lithium lutetium tungsten oxide LiLuW2O8 (space group I-4) by r²SCAN => net moment 0.00 μB per atom
zinc beryllium telluride ZnBeTe2 (space group I-42d) by HSEsol => computed band gap 2.67 eV
Ca2GeSiN4 (space group I-4) by r2SCANh => energy of formation -1.12 eV per atom
LaNiO2(OH) (space group Pmc21) by r2SCAN+U => largest atomic moment 1.64 μB, magnetisation 0.00 T, lead of parallel spins over the best other order -77 meV per magnetic atom
lead molybdenum fluoride PbMoF6 (space group R-3) by r2SCAN+U => volume 16.8 Å³ per atom
scandium cobalt silicide Sc3Co4Si4 (space group Immm), spin-unpolarized by r²SCAN => energy of formation -0.68 eV per atom
EuRu2Si2 (space group I4/mmm) by PBE => energy of formation -0.77 eV per atom
magnesium platinum silicide MgPtSi (space group Imm2) by r²SCAN => energy of formation -0.71 eV per atom
tantalum vanadium phosphide TaV4P5 (space group P-6m2) by r²SCAN => bulk modulus 185 GPa
1T-lithium titanium disulfide by PBE => shear modulus 48 GPa, Young's modulus 116 GPa
lanthanum manganese chromium oxide LaMn3Cr4O12 (space group Im-3) by PBE => energy of formation -2.06 eV per atom
Cs2TeF6 (space group P-3m1) by PBE => net moment 0.00 μB per atom
FrCsPdBr4 (space group C2/m) by the RPA on the volume (on PBEsol's orbitals) => volume by the RPA 37.53 Å³ per atom
lithium magnesium tin sulfide Li2MgSnS4 (space group I-4) by HSE06 with spin-orbit coupling => computed band gap 3.60 eV
Sr2ZnTeO6 (space group Fm-3m) by r²SCAN => shear modulus 76 GPa, Young's modulus 193 GPa
TlScSe2 (space group P63/mmc) by r2SCAN+rVV10 => volume 25.6 Å³ per atom
lanthanum copper sulfide LaCuS2 (space group Pa-3) by HSE06 => computed least direct gap 2.86 eV
IrSeI (space group F-43m) by r2SCAN+D4 => density 8.21 g/cm³
chalcopyrite ZnGeAs2 (space group I-42d) by PBE => volume 23.5 Å³ per atom [experimental value: volume = 22.40 Å³/atom (diffraction)]
Y2GaAs (space group Pmmn) by r²SCAN => largest atomic moment 0.15 μB, magnetisation 0.03 T, size of the spin polarisation at Fermi level 29 %, lead of parallel spins over the best other order 21 meV per magnetic atom
cesium lithium bismuth sulfide CsLiBi2S4 (space group Cmcm) by PBE => density 5.27 g/cm³, energy above competing phases 6 meV/atom, cohesive energy 3.23 eV/atom
chromium arsenide Cr5As3 (space group Pnma) by r2SCAN+rVV10 (remark: the magnetic order is undecided) => net moment 0.46 μB per atom
KYTi2Te6 (space group P-31m) by r2SCAN+rVV10 => volume 35.0 Å³ per atom
manganese cobalt nickel phosphide Mn2Co3Ni9P7 (space group P-6) by r²SCAN (remark: the magnetic order is undecided) => largest atomic moment 3.91 μB, magnetisation 0.25 T, size of the spin polarisation at Fermi level 15 %